{"formula": "ordered Ga0.5Al0.5N", "sg": "P3m1", "xc": "r2SCAN+D4", "cell volume per atom [Å³/atom]": 10.8}
{"formula": "ordered MnSe0.5Te0.5", "sg": "R3m", "xc": "PBE+D2", "remark": "not the ground state; doubtful", "density of states within about 0.2 eV of the Fermi energy [states/eV per atom]": 0.319, "spin polarization near the Fermi level [%]": -37.08}
{"formula": "SiGe2N4", "sg": "P21/m", "xc": "HSE06@PBE", "calculated direct band gap [eV]": 4.183}
{"formula": "LiF", "sg": "Fm-3m", "xc": "PBE+D4", "ν (Hill average)": 0.217, "longitudinal acoustic velocity (polycrystalline average) [km s⁻¹]": 7.263, "shear sound speed (polycrystalline) [km s⁻¹]": 4.366, "θ_D from the mean sound velocity [K]": 711.2, "experimental value": "Poisson's ratio 0.215 (298 K, adiabatic, Hill average of single-crystal elastic constants, ultrasonic), longitudinal speed of sound 7.2 km/s (298 K), transverse speed of sound 4.301 km/s (rock salt, 295 K, adiabatic, Hill average from single-crystal constants, ultrasonic pulse), Debye temperature 734 K (from elastic constants measured near 0 K)"}
{"formula": "ordered Al1.5Ga0.5O3", "sg": "Cm", "xc": "PBE", "lowest Γ-point phonon frequency excluding acoustic modes (imaginary reported as negative) [1/cm]": 153.2}
{"formula": "YAgTi2O6", "sg": "I-42m", "xc": "MACE-MPA-0+D3(BJ) (machine-learned potential)", "lowest Γ-point phonon frequency excluding acoustic modes (imaginary reported as negative) [1/cm]": -154.1}
{"formula": "ZrNb2Mo3N6", "sg": "P3m1", "xc": "PET-OMAD-S (machine-learned potential)", "lowest Γ-point phonon frequency excluding acoustic modes (imaginary reported as negative) [1/cm]": 85.46}
{"formula": "calcite-type ZnCO3", "case": "at p = 5 GPa", "xc": "LDA", "cell volume per atom [Å³/atom]": 8.7, "experimental value": "ZnCO3 (R-3c) at ambient pressure: volume 9.39 Å³/atom (diffraction)"}
{"formula": "Tl3TaSe4", "sg": "I-43m", "xc": "revPBE", "electron effective mass m* [m_e]": 0.94}
{"formula": "KBiTi2O6", "sg": "C2/m", "xc": "PBE", "calculated direct band gap [eV]": 2.661, "experimental value": "K0.5Bi0.5TiO3 (alloy, P4mm): optical gap 3.01 eV (ceramic, direct-gap Tauc plot, UV-visible Tauc plot)"}
{"formula": "ordered CsCl0.5Br0.5", "sg": "C2/m", "case": "-0.8% biaxial strain parallel to (001)", "xc": "PBE", "calculated direct band gap [eV]": 4.431}
{"formula": "beta-GaN", "xc": "PBE", "ν (Hill average)": 0.274, "empirically predicted hardness H_V [GPa]": 14.67, "longitudinal acoustic velocity (polycrystalline average) [km s⁻¹]": 7.395, "shear sound speed (polycrystalline) [km s⁻¹]": 4.125, "θ_D from the mean sound velocity [K]": 594.4, "experimental value": "Knoop hardness 1830 kgf/mm² (zincblende); GaN (P63mc): Poisson's ratio 0.18 (single crystal, 298 K), longitudinal speed of sound 7.799 km/s (single crystal, average of measured single-crystal elastic constants), transverse speed of sound 4.444 km/s (single crystal, average of measured single-crystal elastic constants), Debye temperature 653 K (single crystal, from elastic constants, average of measured single-crystal elastic constants)"}
{"formula": "TiSiC2", "sg": "P3m1", "xc": "RPBE", "formation energy per atom [eV atom⁻¹]": -0.18}
{"formula": "FePd3B2", "sg": "Fmm2", "case": "keeping the FeNi3B2 lattice", "xc": "PBE", "avg. NN distance r_NN [Å]": 2.124, "average of the 15 shortest interatomic distances from the Pd site [Å]": 2.478}
{"formula": "AuAsO2", "sg": "R-3m", "case": "on the lattice of AuSbO2", "xc": "r²SCAN", "remark": "doubtful: so small a gap may close between the k-points", "calculated band gap [eV]": 0.10}
{"formula": "ordered KCl0.5Br0.5", "sg": "P4/mmm", "case": "at p = 4.5 GPa", "xc": "PBE", "cell volume per atom [Å³/atom]": 29.0}
{"formula": "Cs2Pb2Cl3Br3", "sg": "Cm", "case": "+1.6% biaxial strain in the (100) plane", "xc": "PET-OMAD-S+D3(BJ) (machine-learned potential)", "cell volume per atom [Å³/atom]": 37.3}
{"formula": "AlBP2", "sg": "P3m1", "xc": "LDA", "formation energy per atom [eV atom⁻¹]": -0.22}
{"formula": "Al4AsP3", "sg": "P-43m", "xc": "GFN1-xTB (tight binding)", "empirically predicted hardness H_V [GPa]": 5.401, "longitudinal acoustic velocity (polycrystalline average) [km s⁻¹]": 6.627, "shear sound speed (polycrystalline) [km s⁻¹]": 3.659, "θ_D from the mean sound velocity [K]": 437.0}
{"formula": "LiCaSb", "sg": "P4/nmm", "case": "+2% biaxial strain in the (001) plane", "xc": "PBEsol", "calculated band gap [eV]": 0.78}
{"formula": "ordered SnMoS1.5Te2.5", "sg": "Pm", "xc": "r2SCAN+D3(BJ)", "cell volume per atom [Å³/atom]": 26.3}
{"formula": "ordered Sn0.5Ge0.5Sb2Te4", "sg": "Cm", "case": "-1.5% biaxial strain parallel to (100)", "xc": "PBE+D3(BJ)", "longest Sn bond length in the first coordination shell [Å]": 3.289, "out-of-plane strain ε_⊥ for the (100) orientation [%]": 1.762}
{"formula": "PtReSe4", "sg": "P2/m", "xc": "r²SCAN", "density of states within about 0.2 eV of the Fermi energy [states/eV per atom]": 0.549}
{"formula": "Pb2FeBiO6", "sg": "Fm-3m", "case": "at p = 5 GPa", "xc": "PBEsol", "remark": "not the ground state", "cell volume per atom [Å³/atom]": 13.0}